Calculated properties

Task: estimate the MACE-MPA-0 (machine-learned potential) result for Sn4CdSe2Te3 [R3m].
Answer: V/N 30 Å^3/atom

Task: estimate the TASK result for Al7NiNb2Ti2 [Imm2].
Answer: N(E) within ~0.4 eV of EF 0.478 states/eV per atom

Q: What does r2SCAN+rVV10 give for Pt2TaS2Se4 [P3m1] (keeping the TaSn2S2Se4 lattice)?
A: The N(E) within ~0.2 eV of EF is 0.259 states/eV per atom.

Q: What does r²SCAN give for Pt3RhCo6 [P3m1]?
A: The N(E) within ~0.2 eV of EF is 0.779 states/eV per atom, the spin polarisation in the vicinity of the Fermi level is -53.40 % and the maximum atom-resolved spin moment is 2.084 μ_B.

Q: What does r²SCAN give for La4CoBi2 [I4/mmm]?
A: The ΔHf is -0.8 eV atom⁻¹.

Q: What does HSE06 give for YSc2Pb4 [Immm]?
A: The V/N is 28 Å^3/atom.

Q: What does HISS give for NiAgPd2In2 [P3m1] (-2% biaxial strain in the (11-20) plane)?
A: The V/N is 16 Å^3/atom.

Task: estimate the LDA result for Ge2SnSiO8 [Pmmm].
Answer: directionally averaged hole effective mass (harmonic mean) 1.417 m₀

Q: What does MACE-MPA-0 (machine-learned potential) give for TiSr4Ba2O8 [I4/mmm]?
A: The V/N is 19 Å^3/atom.

Q: What does MACE-MPA-0 (machine-learned potential) give for CdLi2SiS2Se2 [Fmm2]?
A: The lowest zone-center optical phonon frequency (negative if imaginary) is 53.84 1/cm.

In the lab, UO3 (Pm-3m) shows a volume of 17.82 Å³/atom (diffraction).
Task: estimate the r²SCAN result for UO3 [P212121].
Answer: V/N 13 Å^3/atom

Q: What does SG4 give for Cu3AuPd [C2/c] (shear strain of +3% between the [010] and [100] directions)?
A: The N(E) within ~0.2 eV of EF is 0.315 states/eV per atom.